Calculated properties

Formula; Space group; Theory; Remark; net magnetization [μB/atom]; measured
Ba2AgGe; Pmmn; GGA-PBE; -; 0.00; -
BaLuSnSe; Cmcm; r²SCAN; -; 0.00; -
Ba2AlSbO6; R-3m; r²SCAN; -; 0.00; -
hexagonal pentavanadium trisilicide; -; r²SCAN; the magnetic order is undecided; 0.24; -
TaO2F; P4/mmm; r2SCAN+rVV10; -; 0.00; -
B2 PtAl; Pm-3m; GGA-PBE; -; 0.00; -
Pb4Ta2O9; P3; r²SCAN; -; 0.00; -
sodium gadolinium sulfide; C2/m; r²SCAN; the magnetic order is undecided; 0.58; NaGdS2 (R-3m): saturation moment per atom = 1.8 μB (powder, 0.5 K, SQUID magnetometry)
aluminum monoxycarbide; Pmc2_1; HSE06; -; 0.00; -
YWN3; Cc; r²SCAN; -; 0.00; -
ordered PbI1.5Br0.5; P3m1; r2SCAN+rVV10; -; 0.00; -
KNa2CuO2; I4/mmm; r2SCAN+rVV10; -; 0.00; -
Li6CaThN4; P2/m; r²SCAN; -; 0.00; -
scheelite-type strontium tungstate; -; r²SCAN; -; 0.00; -
SrNiGe; Cmce; r²SCAN; -; 0.00; -
RbGe2F5; Ima2; r2SCAN+rVV10; -; 0.00; -
CsKMg2Cl6; P-6m2; r2SCAN+rVV10; -; 0.00; -
HgCd2F6; P-3m1; r2SCAN+rVV10; -; 0.00; -
BaTh2Si6; P6/mmm; r2SCAN+rVV10; -; 0.00; -
PbMgO3; R-3; r2SCAN+rVV10; -; 0.00; -
PuAl4; Imma; r²SCAN; -; 0.00; -
SrAl2GeO6; C2/c; r²SCAN; -; 0.00; -
monoclinic yttrium oxyhydroxide; -; r²SCAN; -; 0.00; -
anti-CdI2-type tantalum hemicarbide; -; r2SCAN+rVV10; -; 0.00; -
TiTeS; P3m1; r2SCAN+rVV10; -; 0.00; -
Ca2O(OH)2; P-3m1; r2SCAN+rVV10; -; 0.00; -
FeB-type YNi; Pnma; r²SCAN; -; 0.00; -
AcTcSi; P4/nmm; r²SCAN; -; 0.00; -
LaRh3B; Pm-3m; r2SCAN+rVV10; -; 0.11; -
NdCoSi2; Cmcm; r²SCAN; 4f moments left out; 0.00; -
Pd5GeTe2; I4/mmm; r2SCAN+rVV10; -; 0.00; -
ErRuSi; P4/nmm; r²SCAN; 4f moments left out; 0.00; ErRuSi (orthorhombic, Pnma): saturation moment per atom = 2.1 μB (3 K, magnetization)